DFT results

HSE06 predicts that Ru6Pt(100) (space group No. 12) (d_slab = 4.4 Å) has a calculated band-gap energy of 0.0 eV.
HSE06 gives ZrPd2Al5(100) (space group No. 139) (d_slab = 8.2 Å) a calculated band-gap energy of 0.0 eV.
HISS gives the (100) surface of SrNi2P2 (space group I4/mmm) (7.8 Å film) a calculated band-gap energy of 0.0 eV. As measured, bulk SrNi2P2 (Immm) has a band gap of 0 eV (a metal, no gap).
HSE06 gives Sr3Cu2Ga7(100) (space group No. 12) (d_slab = 13.7 Å) a calculated band-gap energy of 0.0 eV.
HSE06 gives CsInBr3 (space group No. 2) a calculated band-gap energy of 3.7 eV.
LAK predicts that Mg2Pt5AsP (space group P4mm) has a calculated band-gap energy of 0.0 eV.
HSE06 gives the (101) surface of Mg2TaPt3 (space group P4/mmm) (11.1 Å film) a calculated band-gap energy of 0.0 eV.
HSE06 gives a (001) film of Lu2ZrO5 (thickness t ≈ 11 Å (ordered-cell indices), La substitution at the outermost Lu sites) a calculated band-gap energy of 3.1 eV.
HSE06 gives Sc2ZrAl6(10-10) (space group No. 191) (d_slab = 19.9 Å) a calculated band-gap energy of 0.0 eV.
HSE06 predicts that CdZnSeTe(010) (space group No. 9) (d_slab = 12.9 Å) has a calculated band-gap energy of 2.2 eV.
LDA gives Au3Ag3Ga(10-11) (space group No. 176) (d_slab = 7.6 Å) a calculated band-gap energy of 0.0 eV.
LDA predicts that GaAlAsSb (space group Pmm2) has a calculated band-gap energy of 0.3 eV.
rev-vdW-DF2 predicts that Nb5GaSn2 (space group No. 15) has a calculated band-gap energy of 0.0 eV. Experimentally, Nb5GaSn2 (I4/mcm) has a band gap of 0 eV (a metal, no gap).
PBEsol gives baddeleyite-type TaNO(110) (d_slab = 3.5 Å) a calculated band-gap energy of 1.7 eV. As measured, bulk TaNO (P21/c) has a band gap of 2.4 eV.
HISS predicts that Ba2CuP2O8(001) (space group No. 12) (d_slab = 6.6 Å) (remark: not the ground state) has a calculated band-gap energy of 4.7 eV.
SG4 gives TiRh4In2Ga (space group No. 123) a calculated band-gap energy of 0.0 eV.
GW (G0W0 from r²SCAN) gives alpha-cristobalite GeO2 a calculated band-gap energy of 6.7 eV. Measurements on GeO2 (amorphous) find an optical gap of 5.6 eV (absorption edge, fused glass).
PBEsol gives V4ZnGeC2 (space group No. 187) a calculated band-gap energy of 0.0 eV.
HSE12+SOC gives a sheet of Bi2Sb4S4Te5 (space group No. 8) (layer number N = 1) a calculated band-gap energy of 0.6 eV.
HSE12s predicts that PdNi5(10-10) (space group No. 189) (d_slab = 3.8 Å) has a calculated band-gap energy of 0.0 eV.
PBEsol+DMFT predicts that Y6MoSb2(10-10) (space group No. 189) (d_slab = 7.0 Å) has a calculated band-gap energy of 0.0 eV.
HSE06 predicts that the (10-10) surface of La6Ag2Zn (space group P-3m1) (14.1 Å film) has a calculated band-gap energy of 0.0 eV.
r2SCAN gives a (110) film of MgZr2Pt (~12 Å thick) a calculated band-gap energy of 0.0 eV.
HSE06 gives Ca2MgPd2(100) (space group No. 71) (d_slab = 8.6 Å) a calculated band-gap energy of 0.0 eV.
HSE06 gives Al2Ga3P4As (space group No. 8) a calculated band-gap energy of 2.1 eV.
LDA predicts that Fe6BSiGe (space group No. 174) has a calculated band-gap energy of 0.0 eV.
HSE06 predicts that CsO4Br (space group No. 141) has a calculated band-gap energy of 5.8 eV.
LDA predicts that HfZrPt12Ag2 (space group I4/mmm) has a calculated band-gap energy of 0.0 eV.
HSE06 predicts that elpasolite Rb2NaCuF6 has a calculated band-gap energy of 3.6 eV.
PBEsol predicts that Be2SnSiP4(100) (space group No. 82) (d_slab = 5.2 Å) has a calculated band-gap energy of 0.2 eV.
PBEsol predicts that SrCaLaFe3O9 (space group No. 156) has a calculated band-gap energy of 0.0 eV.
rev-vdW-DF2 predicts that FePt (space group No. 12) has a calculated band-gap energy of 0.0 eV. In experiments on FePt (P4/mmm), the band gap is 0 eV (metallic, no gap).